Calculated properties

PBE gives Cs$_{2}$GeF$_{6}$ (space group No. 225) a formation energy of -2.8 eV/atom. r²SCAN+rVV10 gives the bismuth scandium chloride BiScCl$_{6}$ (space group No. 174) a formation energy of -1.8 eV/atom. r²SCAN+U predicts that CoVO3 (space group Pnma) has a formation energy of -2.0 eV/atom. rev-vdW-DF2 predicts that the potassium gold oxide KAuO (space group No. 139) has a formation energy of -0.9 eV/atom. r²SCAN+rVV10 predicts that CaZn2P2 (space group P-3m1) has a formation energy of -0.8 eV/atom. r²SCAN+U gives the strontium iron oxide Sr$_{9}$FeO$_{10}$ (space group No. 166) a formation energy of -2.9 eV/atom. r²SCAN+U gives Zn2FeO3 (space group Cmc21) a formation energy of -1.6 eV/atom. PBE gives karrooite (MgTi$_{2}$O$_{5}$) (space group No. 63) a formation energy of -3.0 eV/atom. Experimentally, it has a formation enthalpy of -2508 kJ/mol (powder, 298 K, quoted from thermochemical tables). r2SCAN gives the rhodium niobium antimonide Rh$_{2}$NbSb (space group No. 139) a formation energy of -0.4 eV/atom. r2SCAN predicts that LaNiPt4 (space group P6/mmm) has a formation energy of -0.8 eV/atom. r2SCAN predicts that IO$_{2}$ (space group No. 14) has a formation energy of -0.2 eV/atom. r²SCAN+U gives Fe3V3O10 (space group P-1) a formation energy of -2.1 eV/atom. r²SCAN+rVV10 gives the magnesium zirconium nitride MgZr$_{2}$N (space group No. 63) a formation energy of -1.0 eV/atom. r2SCAN gives KMn3O6 (space group Cmcm) a formation energy of -2.1 eV/atom. r2SCAN gives the lithium yttrium phosphide Li$_{3}$Y$_{3}$P$_{4}$ (space group No. 166) a formation energy of -1.4 eV/atom. r²SCAN+rVV10 gives W2Mo3Te6Cl6 (space group Cm) a formation energy of -0.7 eV/atom.